Q: What does r²SCAN give for NiCuAu2 (space group P4/mmm, #123)?
A: The ΔH_f is 0.03 eV per atom.

Q: What does r2SCAN+rVV10 give for TiBeB (space group P-6m2, #187)?
A: The ΔH_f is -0.59 eV per atom.

Task: estimate the r²SCAN result for Sc2Tc3Al (space group P63/mmc, #194).
Answer: ΔH_f -0.45 eV per atom

Q: What does r²SCAN give for LaMo2Si2B (space group P4/mmm)?
A: The ΔH_f is -0.52 eV per atom.

Task: estimate the r²SCAN result for LiP2 (space group P2/m, #10).
Answer: ΔH_f -0.35 eV per atom

Q: What does r2SCAN+rVV10 give for SbB5As4O20 (space group I-4)?
A: The ΔH_f is -1.84 eV per atom.

Task: estimate the GGA-PBEsol result for Na2PdCuH6 (space group Fm-3m).
Answer: ΔH_f -0.21 eV per atom

Q: What does r2SCAN+rVV10 give for ZrReRuAl (space group F-43m, #216)?
A: The ΔH_f is -0.32 eV per atom.

Task: estimate the r2SCAN+rVV10 result for S3Br (space group P-1, #2).
Answer: ΔH_f 0.02 eV per atom

Q: What does r2SCAN+rVV10 give for SBrCl3 (space group Pc, #7)?
A: The ΔH_f is -0.22 eV per atom.

Task: estimate the r²SCAN result for LiSi2As3 (space group Cmc21, #36).
Answer: ΔH_f -0.27 eV per atom

Q: What does r2SCAN+D4 give for molybdenum diselenide (space group P-6m2, #187)?
A: The ΔH_f is -0.73 eV per atom.
When MoSe2 (P63/mmc) is measured, the formation enthalpy is -234.2 kJ/mol, or -0.8091 eV/atom (powder, 298.15 K, fluorine-combustion calorimetry).

Task: estimate the r²SCAN result for KScSn2O6 (space group C2/m, #12).
Answer: ΔH_f -2.35 eV per atom

Q: What does r2SCAN+rVV10 give for LiCaScN2 (space group P3m1, #156)?
A: The ΔH_f is -1.36 eV per atom.

Q: What does HSE06 give for CuBe2GaS4 (space group I-4)?
A: The ΔH_f is -0.95 eV per atom.

Q: What does r2SCAN+rVV10 give for Tl2CaF4 (space group Pbca, #61)?
A: The ΔH_f is -2.85 eV per atom.